Simulation summary

hexagonal Mn₂VS₃ [P6̄m2]; r2SCAN+rVV10; maximum atomic magnetic moment μ_max: 4.28 μ_B; spontaneous magnetization: 0.00 T; energy advantage of parallel spin alignment over the best alternative arrangement: -174 meV per magnetic atom
orthorhombic Bi₂Cu₂O₅ [Pna2₁]; r2SCAN+rVV10; maximum atomic magnetic moment μ_max: 0.60 μ_B; spontaneous magnetization: 0.00 T; energy advantage of parallel spin alignment over the best alternative arrangement: -13 meV per magnetic atom
hexagonal Ni₂Mo₃O₈ [P6₃mc]; DFT-HSE06; maximum atomic magnetic moment μ_max: 1.71 μ_B; spontaneous magnetization: 0.00 T; energy advantage of parallel spin alignment over the best alternative arrangement: -266 meV per magnetic atom [expt.: ordered moment = 1.47 μB (hexagonal, polar honeycomb M2Mo3O8 type, single crystal, for Ni, 2 K, single-crystal neutron diffraction)]
orthorhombic Na₃MnO₄ [Pmn2₁]; r2SCAN+U (remark: the magnetic order is undecided); maximum atomic magnetic moment μ_max: 1.57 μ_B; spontaneous magnetization: 0.20 T; energy advantage of parallel spin alignment over the best alternative arrangement: 0.0 meV per magnetic atom
NaCaAlIrO6 [P4/n]; r2SCANh; maximum atomic magnetic moment μ_max: 1.08 μ_B; spontaneous magnetization: 0.00 T; energy advantage of parallel spin alignment over the best alternative arrangement: -93 meV per magnetic atom
monoclinic Ca₂CoFe₂N₃ [C2/c]; DFT-r2SCAN; maximum atomic magnetic moment μ_max: 2.33 μ_B; spontaneous magnetization: 0.00 T
Sc2FeRu [Fm-3m]; DFT-r2SCAN; maximum atomic magnetic moment μ_max: 2.39 μ_B; spontaneous magnetization: 0.00 T; unsigned degree of spin polarisation at EF: 0.00 %; energy advantage of parallel spin alignment over the best alternative arrangement: -248 meV per magnetic atom
orthorhombic CrTi₂N₃ [Immm]; DFT-r2SCAN (remark: the magnetic order is undecided); maximum atomic magnetic moment μ_max: 2.23 μ_B; spontaneous magnetization: 0.42 T; unsigned degree of spin polarisation at EF: 16 %; energy advantage of parallel spin alignment over the best alternative arrangement: 3 meV per magnetic atom
Ca4NiO5 [C2/m]; r2SCAN+U (remark: the magnetic order is undecided); maximum atomic magnetic moment μ_max: 1.72 μ_B; spontaneous magnetization: 0.18 T; energy advantage of parallel spin alignment over the best alternative arrangement: 0.0 meV per magnetic atom
triclinic Sc₃O₅ [P1]; DFT-r2SCAN; maximum atomic magnetic moment μ_max: 0.30 μ_B; spontaneous magnetization: 0.00 T; energy advantage of parallel spin alignment over the best alternative arrangement: -6 meV per magnetic atom
rhombohedral Ti₄CrMnInAl [R3m]; DFT-r2SCAN; maximum atomic magnetic moment μ_max: 3.61 μ_B; spontaneous magnetization: 0.07 T; unsigned degree of spin polarisation at EF: 76 %
LaCu2InO5 [Pnma]; DFT-r2SCAN; maximum atomic magnetic moment μ_max: 0.55 μ_B; spontaneous magnetization: 0.00 T; energy advantage of parallel spin alignment over the best alternative arrangement: -111 meV per magnetic atom
monoclinic CoGaSb₂ [Pm]; r2SCAN+rVV10 (remark: the magnetic order is undecided); maximum atomic magnetic moment μ_max: 1.00 μ_B; spontaneous magnetization: 0.00 T; unsigned degree of spin polarisation at EF: 0.00 %; energy advantage of parallel spin alignment over the best alternative arrangement: -1 meV per magnetic atom
trigonal K₂Fe₅Ge₆O₁₉(OH)₃ [P3]; r2SCAN+U (remark: the magnetic order is undecided); maximum atomic magnetic moment μ_max: 4.05 μ_B; spontaneous magnetization: 0.15 T; energy advantage of parallel spin alignment over the best alternative arrangement: -130 meV per magnetic atom
monoclinic MnRhZrO₅ [P2₁/c]; r2SCAN+U; maximum atomic magnetic moment μ_max: 3.49 μ_B; spontaneous magnetization: 0.00 T; energy advantage of parallel spin alignment over the best alternative arrangement: -1 meV per magnetic atom
monoclinic Co₄Si₃ [P2₁]; DFT-r2SCAN (remark: the magnetic order is undecided); maximum atomic magnetic moment μ_max: 2.05 μ_B; spontaneous magnetization: 0.33 T; unsigned degree of spin polarisation at EF: 41 %; energy advantage of parallel spin alignment over the best alternative arrangement: 0.0 meV per magnetic atom
trigonal Ba₃MgMn₆Cu₂As₆Te₂ [P3m1]; DFT-r2SCAN; maximum atomic magnetic moment μ_max: 4.10 μ_B; spontaneous magnetization: 0.00 T; energy advantage of parallel spin alignment over the best alternative arrangement: -273 meV per magnetic atom
trigonal Tm₂B₃₁C₄ [P3̄m1]; DFT-r2SCAN (remark: 4f moments left out); maximum atomic magnetic moment μ_max: 0.27 μ_B; spontaneous magnetization: 0.00 T; unsigned degree of spin polarisation at EF: 0.00 %; energy advantage of parallel spin alignment over the best alternative arrangement: -11 meV per magnetic atom
triclinic NiW₂O₇ [P1]; r2SCAN+U+rVV10 (remark: the magnetic order is undecided); maximum atomic magnetic moment μ_max: 1.68 μ_B; spontaneous magnetization: 0.00 T; energy advantage of parallel spin alignment over the best alternative arrangement: -3 meV per magnetic atom
triclinic MnInGaAlO₆ [P1]; DFT-r2SCAN; maximum atomic magnetic moment μ_max: 3.22 μ_B; spontaneous magnetization: 0.00 T; energy advantage of parallel spin alignment over the best alternative arrangement: -13 meV per magnetic atom
monoclinic IrV₂O₅ [Pm]; r2SCAN+U (remark: the magnetic order is undecided); maximum atomic magnetic moment μ_max: 0.88 μ_B; spontaneous magnetization: 0.06 T; unsigned degree of spin polarisation at EF: 5 %; energy advantage of parallel spin alignment over the best alternative arrangement: -1 meV per magnetic atom
monoclinic RuWO₄N [C2/c]; r2SCAN+rVV10; maximum atomic magnetic moment μ_max: 0.29 μ_B; spontaneous magnetization: 0.00 T; unsigned degree of spin polarisation at EF: 0.00 %; energy advantage of parallel spin alignment over the best alternative arrangement: -12 meV per magnetic atom
SrFe4V2O12 [R-3]; r2SCAN+U; maximum atomic magnetic moment μ_max: 3.94 μ_B; spontaneous magnetization: 0.00 T; energy advantage of parallel spin alignment over the best alternative arrangement: -172 meV per magnetic atom
NiAs-type MnSb [P63/mmc]; DFT-r2SCAN; maximum atomic magnetic moment μ_max: 3.88 μ_B; spontaneous magnetization: 1.00 T; unsigned degree of spin polarisation at EF: 4 %; energy advantage of parallel spin alignment over the best alternative arrangement: 80 meV per magnetic atom [expt.: ordered moment = 3.3 μB (powder, for Mn, 293 K, form factor extrapolated to H = 0, neutron diffraction), saturation magnetisation = 0.892 T (298 K)]